Computed values

Q: What does LDA give for a (100) slab of BaZnO2 (barium zincate) (space group Pna21, no. 33) (slab thickness = 12.6 Å)?
A: The E_vac − E_VBM is 3.22 eV.

Q: What does HSE06 give for the post-perovskite calcium stannate(110) surface (slab thickness = 12.0 Å)?
A: The E_vac − E_VBM is 6.60 eV.
As measured, CaSnO3 (Pnma) has an ionisation energy of 8.207 eV (film, 17 nm, in situ UPS).

Q: What does HISS+SOC give for the (100) surface of CaZrV2O8 (space group I-4m2) (7.0 Å film)?
A: The E_vac − E_VBM is 9.21 eV.

Task: estimate the r2SCAN result for the MgCd3HgTe5(010) surface (space group Cm, no. 8) (slab thickness = 6.9 Å).
Answer: E_vac − E_VBM 5.50 eV

Q: What does BLYP give for the BaSrCl4(11-20) surface (space group R-3m, no. 166) (slab thickness = 10.0 Å)?
A: The E_vac − E_VBM is 6.03 eV.

Q: What does r2SCAN+rVV10+SOC give for a two-dimensional structure of BiIn3Sb2Te9 (space group Cm, no. 8) (2L) (remark: doubtful)?
A: The E_vac − E_VBM is 5.25 eV.

Task: estimate the HSE06 result for the AgCd2AlSe4(100) surface (space group I-42m, no. 121) (slab thickness = 9.0 Å).
Answer: E_vac − E_VBM 6.43 eV

Task: estimate the HSE06 result for a (11-20) slab of KAsF6 (potassium hexafluoroarsenate) (space group R-3m, no. 166) (slab thickness = 7.5 Å).
Answer: E_vac − E_VBM 11.34 eV

Q: What does PBEsol give for the NiSeS(001) surface (space group P213, no. 198) (slab thickness = 5.7 Å)?
A: The E_vac − E_VBM is 5.07 eV.

Task: estimate the HISS result for the Ag2TlAsS4(100) surface (space group I222, no. 23) (slab thickness = 10.0 Å) (remark: doubtful: the cells may differ in a second way, such as a distortion that only some of them made, so their differences needn't come from the stated change).
Answer: E_vac − E_VBM 6.19 eV

Task: estimate the r2SCAN result for the Cd3Hg2Te5(100) surface (space group Imm2, no. 44) (slab thickness = 6.9 Å).
Answer: E_vac − E_VBM 5.31 eV

Q: What does revTPSS give for the RbMgBi(100) surface (space group P4/nmm, no. 129) (slab thickness = 12.4 Å)?
A: The E_vac − E_VBM is 3.32 eV.

Q: What does HSE06+D3(BJ) give for a two-dimensional structure of USeO5 (space group P21/m, no. 11) (2L)?
A: The E_vac − E_VBM is 8.06 eV.

Q: What does LDA give for O substituting for S in a sheet of SnS2 (1 in 24)?
A: The E_vac − E_VBM is 6.83 eV.

Q: What does r2SCAN give for the BaCaPb(001) surface (space group P4/nmm, no. 129) (slab thickness = 8.4 Å)?
A: The E_vac − E_VBM is 2.13 eV.

Task: estimate the TASK result for the SrCaSn(110) surface (space group F-43m, no. 216) (slab thickness = 8.2 Å).
Answer: E_vac − E_VBM 3.05 eV

Task: estimate the HSE06 result for the Ga3Al2As3Sb2(010) surface (space group Cm, no. 8) (slab thickness = 8.3 Å).
Answer: E_vac − E_VBM 5.31 eV

Q: What does r2SCAN give for a two-dimensional structure of ScSb3Se4Te2 (space group Cm, no. 8) (2L) (remark: doubtful)?
A: The E_vac − E_VBM is 5.80 eV.

Task: estimate the LDA result for the Rb2LiAlH6(110) surface (space group Fm-3m, no. 225) (slab thickness = 8.4 Å).
Answer: E_vac − E_VBM 4.21 eV

Task: estimate the r2SCAN+D3(BJ)-ATM result for the MgZrN2(100) surface (space group Pnma, no. 62) (slab thickness = 9.6 Å).
Answer: E_vac − E_VBM 4.31 eV

Q: What does HSE06 give for the Ag2HgSnS3Te(010) surface (space group Cm, no. 8) (slab thickness = 16.3 Å)?
A: The E_vac − E_VBM is 6.47 eV.

Q: What does r2SCAN give for the (11-20) surface of Lu2O2Se (space group P63/mmc) (7.4 Å film)?
A: The E_vac − E_VBM is 5.25 eV.

Task: estimate the GAM result for a sheet of Ga2TeS.
Answer: E_vac − E_VBM 5.45 eV

Q: What does PBEsol give for the Cs3H2F(100) surface (space group I4/mmm, no. 139) (slab thickness = 10.8 Å)?
A: The E_vac − E_VBM is 2.75 eV.

Q: What does PBEsol give for the point defect Hf(Zr) in a sheet of ZrTiS4 (on 1 of 6 sublattice sites)?
A: The E_vac − E_VBM is 6.00 eV.

Q: What does r2SCAN give for the point defect Br(I) in a sheet of AcFI2 (on 1 of 18 sublattice sites)?
A: The E_vac − E_VBM is 7.03 eV.

Task: estimate the r2SCAN+rVV10 result for S substituting for Cl (next to 1 Mg and 2 Mn) in a sheet of Mg2MnCl6 (1 in 18) (remark: doubtful).
Answer: E_vac − E_VBM 6.24 eV

Q: What does r2SCAN give for the epsilon-indium sulfide(11-20) surface (slab thickness = 13.1 Å)?
A: The E_vac − E_VBM is 6.45 eV.

Q: What does rMS-RPBEl give for a two-dimensional structure of In2Ga4Te3Se3 (space group Cm, no. 8) (2L) (remark: doubtful)?
A: The E_vac − E_VBM is 5.27 eV.

Q: What does MS-PBEl give for the (100) surface of In6PSb5 (space group C2) (13.6 Å film)?
A: The E_vac − E_VBM is 4.56 eV.

Q: What does HSE06 give for the CdSiSb2(110) surface (space group I-42d, no. 122) (slab thickness = 6.7 Å)?
A: The E_vac − E_VBM is 5.12 eV.

Task: estimate the LDA result for the Tl2ZnSiTe4(100) surface (space group I-42m, no. 121) (slab thickness = 16.7 Å).
Answer: E_vac − E_VBM 5.58 eV